Computed values

Compound; Symmetry; System; experiment; Theory; Remark; Result
Xe; Fm-3m; started as R-3m; Xe (solid): band gap = 9.3 eV (direct); r2SCAN+D4+SOC; -; calculated band gap E_g 6.5 eV
NiGeO2; P1, no. 1; -; -; r²SCAN; -; formation energy -1.0 eV atom⁻¹
Ti4PbSiN2; P2/m; -; -; HISS; -; calculated band gap E_g 0.0 eV
Sr2CaNAs; P4/mmm; -; -; B1WC; -; calculated direct band gap 1.031 eV
NiRu4; I4/mmm; -; -; MS0; doubtful: it includes the strain energy of another functional's geometry; formation energy 0.2 eV atom⁻¹
MgRu2CoC; P4/mmm, no. 123; -; -; HSE06; -; "elastic stiffness coefficient c33 420.2 GPa; elastic stiffness coefficient c44 127.6 GPa; Poisson's ratio from the Hill-averaged bulk and shear moduli 0.248; speed of sound (longitudinal, polycrystalline) 7.310 km s⁻¹; aggregate shear-wave velocity V_S 4.231 km s⁻¹; Debye temperature from elastic constants 611.3 K"
trigonal Se; P3_121, no. 152; +2.25% shear strain between [0001] and [1-100]; unstrained Se (P3221): smallest direct gap = 1.95 eV (at an unstated temperature); HSE06+D3; -; "calculated direct band gap 2.353 eV; total energy per atom referenced to zero strain 0.575 meV/atom; tangential stress 0.299 GPa"
Pt5NiCu4; P4/mmm; -; -; PET-OMat-S (machine-learned potential); -; "elastic stiffness coefficient c44 83.48 GPa; Poisson's ratio from the Hill-averaged bulk and shear moduli 0.347; speed of sound (longitudinal, polycrystalline) 4.207 km s⁻¹; aggregate shear-wave velocity V_S 2.036 km s⁻¹; Debye temperature from elastic constants 284.6 K"